* hcp Ru: r2SCAN+rVV10 energy required to separate the solid into free neutral atoms 6.69 eV/atom; vs experiment: cohesive energy 6.68 eV per atom (heat of sublimation)
* diaspore (AlO(OH)) (Pnma): LDA computed bandgap 6.29 eV
* TmPt2 (Fd-3m): PBE+D3 unit-cell edge length a 7.563 angstrom; vs experiment: a = 7.556 Å (MgCu2 type (C15))
* c-BN: HSE06 unit-cell edge length a 3.596 angstrom; vs experiment: a = 3.615 Å (zincblende, 298 K)
* SmAlO3 (Pnma): PBEsol static dielectric constant κ 19.1; vs experiment: static permittivity 19
* Bi2I4O13 (P212121): PBE+D3 unit-cell edge length a 5.729 angstrom, b-axis lattice constant 12.396 angstrom, lattice parameter c 16.985 angstrom; vs experiment: a = 5.683, b = 12.394, c = 16.849 Å (163 K, diffraction, on the paper's own axes)
* chalcopyrite AgAlS2 (I-42d): r2SCANh E_f -0.95 eV/atom
* ScMn2 Laves phase: B3LYP net magnetic moment μ 0.01 μ_B/atom
* delafossite CuInO2 (R-3m): PET-OMAD, harmonic, on a structure that the potential relaxed and DFT didn't (remark: without LO-TO splitting) ω_max(Γ) 651 cm⁻¹; vs experiment: highest zone-centre phonon 678 cm⁻¹ (3-layer polytype, powder, Raman)
* Rh2Si (Pnma): BLYP unit-cell edge length a 5.803 angstrom, b-axis lattice constant 4.002 angstrom, lattice parameter c 7.370 angstrom; vs experiment: a = 5.41, b = 3.93, c = 7.38 Å (X-ray diffraction, on the paper's own axes)
* half-Heusler TiNiSn: PBE elastic stiffness coefficient c33 220 GPa, elastic stiffness coefficient c44 65.6 GPa, elastic stiffness coefficient c66 65.6 GPa
* HgCdSBr (Cmmm): r2SCAN+rVV10 cell volume per atom 26.8 Å³ per atom
* IrSn2 (Fm-3m): r2SCAN+rVV10 unit-cell edge length a 6.343 angstrom; vs experiment: a = 6.34 Å (cF12)
* gaspéite (NiCO3): PBEsol computed bandgap 1.48 eV
* BaHo2CuO5 (Pnma): HSEsol (remark: of the electrons alone, at long wavelengths) RI 2.07, birefringence Δn 0.0591
* B1 YbTe: vdW-DF2 (remark: the same as its TO mode, since it is a metal in this method) longitudinal-optical (LO) phonon frequency at the Brillouin zone center 92.9 cm⁻¹; vs experiment: zone-centre LO phonon 145 cm⁻¹ (IR)
* LiSn2As2 (R-3m): r2SCAN+D4 unit-cell edge length a 3.987 angstrom, lattice parameter c 25.408 angstrom
* rocksalt CrN (Fm-3m): revPBE modulus of elasticity in shear (isotropic) 151 GPa, polycrystalline elastic modulus E 374 GPa, effective isotropic Poisson ratio 0.237; vs experiment: Young's modulus 400 GPa (298 K); CrN (Fm-3m): Poisson's ratio 0.22 (film)
* rocksalt LiF: revPBE+D3 high-frequency dielectric constant 2.05; vs experiment: electronic permittivity 1.93 (290 K)
* galaxite (MnAl2O4): r2SCAN computed E_g (direct) 3.23 eV
* forsterite (Mg2SiO4): revPBE+D3 elastic stiffness coefficient c33 316 GPa, elastic stiffness coefficient c44 79.8 GPa, elastic stiffness coefficient c66 68.1 GPa
* D024 ZrPd3 (P63/mmc): MS2 unit-cell edge length a 5.620 angstrom, lattice parameter c 9.225 angstrom; vs experiment: a = 5.612, c = 9.232 Å (D0_24)
* gamma-AgI: r2SCAN+rVV10 high-frequency dielectric constant 4.73; vs experiment: electronic permittivity 4.9 (zincblende)
* perovskite TbScO3: r2SCANh (remark: 4f levels left out) computed bandgap 6.05 eV; vs experiment: TbScO3 (Pnma): band gap 5.61 eV (film, ellipsometry)
* α-Mg3Bi2: vdW-DF-cx elastic stiffness coefficient c33 70.0 GPa, elastic stiffness coefficient c44 15.8 GPa, elastic stiffness coefficient c66 14.9 GPa
* SrB6 (Pm-3m): r2SCANh E_f -0.53 eV/atom; vs experiment: formation enthalpy -50.4 kcal/mol (298 K)
* SiP2O7 (Pa-3): r2SCAN+D4 unit-cell edge length a 7.640 angstrom; vs experiment: a = 7.46 Å (cubic high-temperature form, X-ray powder diffraction)
* Tl3TaS4 (I-43m): SCAN cell volume per atom 28.6 Å³ per atom; vs experiment: volume 28.20 Å³/atom (diffraction)
* CoP (Pnma): PBE unit-cell edge length a 5.066 angstrom, b-axis lattice constant 3.268 angstrom, lattice parameter c 5.542 angstrom; vs experiment: a = 5.076, b = 3.281, c = 5.599 Å (diffraction, on the paper's own axes)
* LaCuOSe (P4/nmm): PBE0 computed E_g (direct) 3.37 eV; vs experiment: band gap 2.8 eV (direct)
* Ce7Ni3 (P63mc): PBEsol (remark: it relaxed far from the starting structure) spin magnetic moment μ_S on the cerium atom 0.00 μB
* Hg7InS6Cl5 (P-1): HSE06+D3 computed bandgap 2.56 eV; vs experiment: Hg7InS6Cl5 (triclinic): band gap 2.54 eV